Calculated properties

1. orthorhombic ordered W0.75Mo0.25O3 (No. 25), -1% biaxial strain in the (010) plane: DFT-PBEsol cell volume per atom 13.8 Å³ per atom
2. hexagonal Ti4NiGaN2 (No. 187), -1% uniaxial strain along [1-100]: PET-OMat-S (machine-learned potential) cell volume per atom 12.5 Å³ per atom
3. trigonal RbLiGeF6 (No. 149): SevenNet-l3i5 (machine-learned potential) cell volume per atom 16.2 Å³ per atom
4. Nb11W (Immm), at 20 GPa: DFT-HSE06 cell volume per atom 16.1 Å³ per atom
5. InBi (P4/nmm), +1% uniaxial strain along [110]: MACE-MPA-0 (machine-learned potential) cell volume per atom 31.8 Å³ per atom [experiment: unstrained InBi (P4/nmm): volume = 29.88 Å³/atom (diffraction)]
6. tetragonal BeCAs2 (No. 122): DFT-PBEsol cell volume per atom 15.1 Å³ per atom
7. trigonal SrLaZn2Si2 (No. 164): BLYP cell volume per atom 24.6 Å³ per atom
8. orthorhombic MoAu2 (No. 63): DFT-r2SCAN cell volume per atom 16.7 Å³ per atom
9. cubic Ba6SnO8 (No. 225): SevenNet-0 (machine-learned potential) cell volume per atom 21.5 Å³ per atom
10. tetragonal Mn2CoGe (No. 123), -1.5% biaxial strain in the (001) plane: MACE-MPA-0 (machine-learned potential) cell volume per atom 12.0 Å³ per atom
11. rhombohedral Bi6TeO12 (No. 148): MS2 cell volume per atom 15.3 Å³ per atom
12. Ga2AlPAs2 (Imm2), -2% biaxial strain in the (010) plane: DFT-PBEsol cell volume per atom 21.3 Å³ per atom